Computed values

orthorhombic ordered AgIn₀.₅Ga₀.₅Te₂ [#40] by LDA => cell volume per atom 30.7 Å³/atom
rhombohedral Ag2 Co1 Cu1 [#160], -1% [0001] uniaxial strain by PBE => cell volume per atom 14.7 Å³/atom
cubic ordered CsTa₀.₅Nb₀.₅O₃ [#225] by r²SCAN => cell volume per atom 14.0 Å³/atom
InGa2Sb3 [P63mc] by PBE => cell volume per atom 32.2 Å³/atom
monoclinic Al6 Hf1 Nb1 [#12] by PBEsol => cell volume per atom 16.3 Å³/atom
tetragonal ordered In₀.₅Ga₀.₅Te [#123] by RPBE => cell volume per atom 29.8 Å³/atom
BaAlSiH [P3m1], +1% biaxial strain in the (10-10) plane by PBE => cell volume per atom 21.4 Å³/atom
wurtzite ZnO [P63mc], -3% biaxial strain in the (0001) plane by WC => cell volume per atom 11.5 Å³/atom; vs expt.: unstrained ZnO (P63mc): volume 11.80 Å³/atom (diffraction)